First-principles data

r2SCAN gives Y2CuHfO6 (P4/mmm) a volume of 13.4 Å³/atom.
r2SCAN+rVV10 gives PdGaF7 (C222_1) a volume of 11.2 Å³/atom.
r2SCAN gives CoPb (P4/nmm) a volume of 21.0 Å³/atom.
r2SCAN+rVV10 predicts that MgAuInS2 (P3m1) has a volume of 23.4 Å³/atom.
r2SCAN+U predicts that BaU2O6 (Pbcn) has a volume of 16.8 Å³/atom.
r2SCAN+U gives K3Li2Ti2F11 (Pmma) a volume of 12.8 Å³/atom.
r2SCAN+rVV10 gives Ti2SiS5 (P-1) a volume of 19.4 Å³/atom.
r2SCAN+rVV10 predicts that MgWMo2Se6 (Imm2) has a volume of 20.4 Å³/atom.
r2SCAN+rVV10 gives ZnRh2SiS6 (C2/m) a volume of 17.8 Å³/atom.
r2SCAN+rVV10 predicts that Si3ON3Cl (Pca2_1) (ISPIN = 1) has a volume of 13.9 Å³/atom.
r2SCAN gives Zn2InN (P1) a volume of 15.2 Å³/atom.
r2SCAN+U gives Zn2Ni2O5 (C2/m) a volume of 9.8 Å³/atom.
r2SCAN predicts that MnIn (P4/mmm) has a volume of 18.3 Å³/atom.
r2SCAN+rVV10 predicts that Ca2PbTe3 (P4/nmm) has a volume of 32.8 Å³/atom.
HSE06 gives Sr2La4Al3Ti2WO18 (P-1) a volume of 11.5 Å³/atom.
r2SCAN+rVV10 predicts that Si2Sb2Te (P-3m1) (ISPIN = 1) has a volume of 27.3 Å³/atom.
r2SCAN predicts that CoAgSnGe2 (P1) has a volume of 20.2 Å³/atom.
r2SCAN predicts that YRhSb (P-62m) has a volume of 21.0 Å³/atom.
r2SCAN+U gives CuCoO2 (P42/mmc) a volume of 11.3 Å³/atom. Experimentally, CuCoO2 (R-3m) has a volume of 10.05 Å³/atom (diffraction).
r2SCAN predicts that LiSr4CuNi2N4 (Cmmm) has a volume of 17.3 Å³/atom.
r2SCAN+rVV10 predicts that PdZrF8 (P42/m) has a volume of 16.1 Å³/atom.
r2SCANh gives LiGaS2 (I-42d) a volume of 20.0 Å³/atom. In experiments on LiGaS2 (Pna21), the volume is 19.90 Å³/atom (diffraction).
HSEsol predicts that ZnSb2Te4 (Fd-3m) has a volume of 32.2 Å³/atom.
r2SCAN gives BaLa5Ga3 (P4bm) a volume of 33.9 Å³/atom.